[vdW-DF2] LaPdGe2 (Cmcm): electronic density of states near the Fermi level (within about 0.2 eV) = 0.412 states/eV per atom
[DFT (r2SCAN)] trigonal MnFePdNi(11-20) surface (P3m1), 3.8-Å-thick slab: surface energy σ = 1.84 J m-2
[r2SCAN+D3(BJ)-ATM] tetragonal Pd2CuAl (I4/mmm): V/N = 13.5 Å^3/atom
[DFT (PBEsol)] rhombohedral MgSc2Au4Al (R-3m), neutral point defect V_Sc, 32-atom simulation cell: electronic density of states near the Fermi level (within about 0.4 eV) = 0.462 states/eV per atom
[rev-vdW-DF2] black P (Cmce), Cl substituting for P, 1 in 24 (remark: doubtful: it relaxed to a cell whose proportions differ from the given one's by over 8%): electronic density of states near the Fermi level (within about 0.4 eV) = 0.243 states/eV per atom
[DFT (r2SCAN)] orthorhombic IrCoRhAl4 (Amm2): unit-cell parameter a = 4.147 Å, b lattice parameter = 5.695 Å, length of lattice vector c = 8.361 Å, ρ_calc = 7.770 g cm⁻³, average nearest-neighbor distance = 2.510 Å, mean interatomic distance between cobalt and its 12 nearest neighbouring atoms = 2.626 Å
[HSEsol] hexagonal VSn2(0001) surface (P6_422), 7.3-Å-thick slab: magnetic moment per atom = 0.95 μB per atom
[DFT (PBEsol)] monoclinic FeCoSb4 (P2/m): minimum distance between any two atoms = 2.518 Å
[DFT (r2SCAN)] tetragonal BaRhIrSn2 (I-4m2): electronic density of states near the Fermi level (within about 0.2 eV) = 0.363 states/eV per atom
[LC-ωPBE+SOC] 1T-TiS2: calculated largest eigenvalue gap in the neighborhood of the Fermi level = 4.761 eV, calculated ε(lowest unoccupied) − ε(highest occupied) = 4.761 eV; vs experimental value: band gap 0.3 eV (give or take 0.1, an indirect gap, at an unstated temperature, by angle-resolved photoemission, on a nearly stoichiometric sample)
[PBEsol+DMFT] 1T-NbSe2 (P-3m1), point defect Ni_Nb, 25% Ni doping: largest persistent d-electron local moment in the paramagnet = 0.261 μ_B, largest instantaneous d-electron local moment = 1.699 μ_B
[rVV10] rhombohedral PdSnSe2 (R-3m) (remark: doubtful: it includes the strain energy of another functional's geometry): ΔH_f = -0.27 eV atom⁻¹
[HSE03] orthorhombic Pd5CuSn2 (Pbam), neutral point defect N_i, 32-atom simulation cell: electronic density of states near the Fermi level (within about 0.4 eV) = 0.296 states/eV per atom
[r2SCAN+rVV10+SOC] tetragonal AuCu2(001) surface (I4_1/amd), 5.7-Å-thick slab: electronic density of states near the Fermi level (within about 0.2 eV) = 0.340 states/eV per atom
[rVV10] hexagonal Mo3VTe8 (P-6m2), neutral vanadium-on-Te antisite defect (site 1 of 4), 36-atom supercell, elemental reference states: formation enthalpy = 2.69 eV
[DFT (r2SCAN)] monoclinic CuBSSe (Cc), point defect Te_S, 1 out of 10: calculated largest eigenvalue gap in the neighborhood of the Fermi level = 1.626 eV, calculated ε(lowest unoccupied) − ε(highest occupied) = 1.626 eV
[DFT (r2SCAN)] VMo (Pm-3m): electronic density of states near the Fermi level (within about 0.4 eV) = 0.827 states/eV per atom
[DFT (PBEsol)] tetragonal YFeGe (I4/mmm): bulk modulus B_0 = 98 GPa
[DFT (PBEsol)] rhombohedral V2GaC(11-20) surface (R-3m), 4.4-Å-thick slab: calculated E_gap = 0.00 eV
[vdW-DF-C09] Rh3Pt (I4/mmm), (100) surface, 7.6 Å film: electronic density of states near the Fermi level (within about 0.2 eV) = 1.785 states/eV per atom
[hybrid DFT (HSE06)] tetragonal ordered Sr0.75Ca0.25S (P4/mmm): unit-cell parameter a = 4.217 Å, length of lattice vector c = 11.90 Å, ρ_calc = 3.382 g cm⁻³, average nearest-neighbor distance = 2.931 Å, minimum distance between any two atoms = 2.897 Å
[r2SCANh] trigonal Cd3HgZn2Te6 (P3m1), neutral point defect Hg_Te (site 4 of 6), 36-atom simulation cell (remark: doubtful: differences from other cells or methods may come from unequal k-meshes, smearings or other settings): total magnetization of the cell = 2 μ_B, maximum site-projected spin moment = 0.154 μ_B
[DFT (PBEsol)] trigonal FeAlF6 (P-31c), neutral point defect Fe_Al, 48-atom simulation cell: maximum site-projected spin moment = 4.075 μ_B
[DFT (r2SCAN)] mazorite (Ba3P2O8): unit-cell parameter a = 5.613 Å, length of lattice vector c = 21.06 Å; vs experimental value: a = 5.604, c = 21 Å (diffraction)
[DFT (r2SCAN)] fluorite PaO2(110) surface, 5.7-Å-thick slab: E_vac − E_F = 1.94 eV
[DFT (PBEsol)] trigonal Ru3Rh2Co7 (P3m1), point defect Ag_Ru (site 1 of 3), 16.7% Ag doping: electronic density of states near the Fermi level (within about 0.4 eV) = 1.133 states/eV per atom, spin polarisation of the electronic states near the Fermi level = -16.62 %, total magnetization of the cell = 22.95 μ_B, maximum site-projected spin moment = 1.857 μ_B
[hybrid DFT (HSE06)] cubic YScIrNi(110) surface (F-43m), 6.9-Å-thick slab: calculated E_gap = 0.00 eV
[OFR2] orthorhombic GaTaO4(110) surface (Pnc2), 8.5-Å-thick slab: EA = 4.69 eV
[SevenNet-0 (machine-learned potential)] Ti5VPb2O (Cm): arithmetic mean of the Voigt and Reuss shear moduli = 31.51 GPa, Young's modulus (Voigt–Reuss–Hill average) = 85.77 GPa, ω_max(Γ) of the simulation cell = 382.1 cm-1, Poisson's ratio from the Hill-averaged bulk and shear moduli = 0.361, longitudinal wave velocity of the polycrystalline aggregate = 4.251 km/s, polycrystalline shear wave velocity = 1.982 km/s
[optB88-vdW] hexagonal VW5N6 (P-6m2): electronic density of states near the Fermi level (within about 0.4 eV) = 0.504 states/eV per atom
[DFT (PBEsol)] MnPt8 (I4/mmm), neutral Mn-on-Pt antisite (next to 2 Mn and 10 Pt), 27-atom cell, Pt-rich: formation enthalpy = 0.51 eV
[HSE12s] orthorhombic In3Al2N2P3(100) surface (Imm2), 7.5-Å-thick slab: ionisation energy = 5.40 eV